Calculated properties

| Crystal | Symmetry | Case | Method | Remark | Result | experiment |
|---|---|---|---|---|---|---|
| 2H-MoSeS | - | - | r2SCAN meta-GGA | signs depend on the cell's orientation | second-harmonic coefficient (d33) -47.6 pm/V; second-harmonic coefficient (d31) -3.33 pm/V | - |
| Li2Ba2US5 | C2/m | - | r2SCAN meta-GGA | - | mean on site force constant (Li) 50 N/m; mean on site force constant (Ba) 69 N/m; mean on site force constant (U) 201 N/m; mean on site force constant (S) 87 N/m | - |
| CaAl12Si4O27 | P-3, trigonal | - | HSE06 hybrid DFT | - | electronic permittivity 3.03; refractive index 1.74; birefringence 0.000; reflectance below the gap 0.073; electronic polarisability 37.6 Å³ per formula unit | - |
| Li3Ni2SbO6 | C2/m | - | r2SCAN+U | - | volume 9.3 Å³/atom | volume 9.40 Å³/atom (298 K, diffraction) |
| MgCr2SnSe6 | R3, rhombohedral | for T = 300 K | r2SCAN meta-GGA | - | lattice thermal conductivity 4.4 W/(m K); isotopically pure lattice thermal conductivity 4.5 W/(m K); lattice thermal conductivity in 100 nm grains 2.5 W/(m K); lattice thermal diffusivity 2.5 mm²/s; isochoric heat capacity 1.76 MJ/(m³ K); heat capacity weighted anharmonic linewidth percent of frequency 1.2 | - |
| Na3VOS3 | Cmc21, orthorhombic | - | r2SCAN meta-GGA | signs depend on the cell's orientation | piezoelectric stress coefficient (e15) 0.07 C/m²; piezoelectric stress coefficient (e24) 0.13 C/m²; piezoelectric stress coefficient (e31) 0.11 C/m²; piezoelectric stress coefficient (e32) 0.09 C/m²; piezoelectric stress coefficient (e33) -0.22 C/m² | - |
| AgCd2InS4 | I-42m, tetragonal | - | r2SCAN+rVV10 | - | rms displacement along one axis at 298 K (Ag) 0.181 Å; rms displacement along one axis at 298 K (Cd) 0.141 Å; rms displacement along one axis at 298 K (In) 0.122 Å; rms displacement along one axis at 298 K (S) 0.126 Å | - |
| La2AlCrO6 | C2/m, monoclinic | for T = 600 K | r2SCAN+U | - | lattice thermal conductivity (a) 2.7 W/(m K); lattice thermal conductivity (b) 3.2 W/(m K); lattice thermal conductivity (c) 3.3 W/(m K) | - |
| CaAg2SnS4 | I-42m, tetragonal | electrons | HSE06+SOC | - | highest power factor over relaxation time (300 K) 2.1 ×10¹⁰ W/(m K² s); highest power factor over relaxation time (600 K) 5.6 ×10¹⁰ W/(m K² s); highest power factor over relaxation time (900 K) 9.8 ×10¹⁰ W/(m K² s) | - |
| ordered CaSe0.75S0.25 | P4/mmm, tetragonal | electrons | HSE06+SOC | - | Seebeck coefficient at 300 K (doping 1e+18 per cm³) -490 μV/K; Seebeck coefficient at 300 K (doping 1e+19 per cm³) -294 μV/K; Seebeck coefficient at 300 K (doping 1e+20 per cm³) -120 μV/K; Seebeck coefficient at 300 K (doping 1e+21 per cm³) -30 μV/K | - |
| Zn2SnTe4 | P-42m | at 300 K | r2SCAN+rVV10 | - | lattice thermal conductivity 4.8 W/(m K); isotopically pure lattice thermal conductivity 5.0 W/(m K); lattice thermal conductivity in 100 nm grains 2.8 W/(m K); lattice thermal diffusivity 3.8 mm²/s; isochoric heat capacity 1.28 MJ/(m³ K); heat capacity weighted anharmonic linewidth percent of frequency 1.0 | - |
| SrBiSbO6 | P-31c, trigonal | - | r2SCAN meta-GGA | - | rms displacement along one axis at 298 K (Sr) 0.091 Å; rms displacement along one axis at 298 K (Bi) 0.073 Å; rms displacement along one axis at 298 K (Sb) 0.072 Å; rms displacement along one axis at 298 K (O) 0.095 Å | - |